Calculated properties

| compound | space group | case | functional | calculated direct gap Eg,dir [eV] | experimental value |
|---|---|---|---|---|---|
| CsAlO₂ | Fd3̄m | biaxially strained by +2% in the (001) plane, cell otherwise fixed | GGA-PBE | 3.903 | - |
| GaAl₄P₃As₂ | Imm2 | (001) in-plane biaxial strain of +3% | rSCAN | 1.801 | - |
| ZB InP | - | (001) in-plane biaxial strain of -1% | GGA-PBEsol | 0.602 | unstrained InP (cubic (-43m), F-43m): band gap 1.35 eV |
| Sc₂O₃ | C2/m | fixed Ga₂O₃ cell | GGA-PBE | 3.074 | unstrained Sc2O3 (cubic, Ia-3): band gap 6.0 eV |
| rutile HfO2 | P42/mnm | - | GW (G0W0@PBEsol) | 5.573 | HfO2 (phase not stated): smallest direct gap 5.9 eV |
| rock salt KCl | - | - | HSE06@PBE | 6.479 | band gap 8.4 eV (rocksalt) |
| K₃BaSe₂I | P4/mmm | fixed K₃BaSe₂Br cell | rev-vdW-DF2 | 0.624 | - |
| HfPtSe4 | P2/m | +1% biaxial strain in the (100) plane | optB88-vdW | 0.573 | - |
| Cu2O | Pn-3m | +3% uniaxial strain along [111], other dimensions held | HSEsol | 1.924 | unstrained Cu2O (Pn-3m): band gap 2.1 eV (direct) |
| ordered Ga₁.₅Al₀.₅O₃ | R3 | (0001) in-plane biaxial strain of +1.5% | HSE06@PBE | 4.427 | Ga1.5Al0.5O3 (alloy, monoclinic beta, C2/m): band gap 5.15 eV (film, XPS energy loss onset) |
| Bi₂ScSbTe₆ | - | isolated sheet | HSE03 | 1.652 | - |
| Sc₂GeHfO₇ | Cm | - | r²SCAN | 5.156 | - |